DFT-r2SCAN predicts that scheelite yttrium niobate (uniaxial [001] strain of +1.5%, laterally clamped) has a lowest zone-center optical phonon frequency (negative if imaginary) of 106.7 1/cm, a mean high-frequency relative permittivity of 4.381, a zero-frequency electronic refractive index (directional average) of 2.093 and a birefringence Δn (ne − no) of -0.063.
DFT-r2SCAN gives Ca1 Cd3 O4 [#65] a cell volume per atom of 13.2 Å³/atom.
DFT-r2SCAN predicts that Ca1 Cd1 Ge1 [#129] (keeping the CaMgGe lattice) has a mean NN distance of 2.915 Å and an avg. NN distance at the Cd site (12 neighbors) of 3.084 Å.
DFT-HSE06 predicts that SiS2 (silicon disulfide) [#33] has a calculated minimum vertical band gap of 4.307 eV.
DFT-HSE06 gives GaNbO4 [C2/m] (+4.5% biaxial strain in the (010) plane, other dimensions held) a lowest zone-center optical phonon frequency (negative if imaginary) of 106.4 1/cm.
When HfGeO4 (I41/a) is measured, the volume is 10.34 Å³/atom (diffraction). HISS predicts that HfGeO4 (hafnium germanate) [#113] has a cell volume per atom of 10.7 Å³/atom.
DFT-HSE06 gives Ni1 V1 [#123] a density of states within about 0.2 eV of the Fermi energy of 0.607 states/eV per atom and an average electron speed at the Fermi level of 4.794 10⁵ m/s.
Experiment gives AlN (P63mc) a band gap of 6.0 eV (wurtzite, 300 K). DFT-HSE06 gives wurtzite aluminum nitride [#186] a calculated band gap of 5.62 eV.
DFT-r2SCAN gives Au3 Ge1 S4 [#121] a density of states within about 0.2 eV of the Fermi energy of 0.592 states/eV per atom.
DFT-HSE06 gives Ag2 Cl6 Na1 Sc1 [#146] (biaxially strained by +1.5% in the (0001) plane) a calculated minimum vertical band gap of 4.469 eV.
DFT-PBEsol gives Ag1 Pd1 [#129] (superlattice with 2/2 periodicity) a ρλ product along [001] of 12.58 10⁻¹⁶ Ω m².
WC predicts that Cd1 Cu2 S2 Se2 V1 [#42] (remark: doubtful: it includes the strain energy of another functional's geometry) has a ΔEf of -0.42 eV per atom.
DFT-PBEsol gives La1 Pt1 Si3 [#107] (remark: without LO-TO splitting) a highest phonon wavenumber at q = 0 (without LO–TO splitting) of 385 1/cm.
DFT-PBEsol predicts that Rb1 Se4 Tl1 Y2 [#187] has an incompressibility of 42 GPa.
DFT-HSE06 predicts that Sr2CrNbO6 [C2/m] (+2% uniaxial strain along [010]) (remark: not the ground state) has a net magnetization of 0.30 μB/atom.
DFT-PBEsol predicts that BaCN2 [R-3m] (-1% biaxial strain in the (0001) plane) has an E(ε) − E(0) of 1.047 meV per atom and an average in-plane stress (σxx + σyy)/2 (tensile > 0) of -0.734 GPa.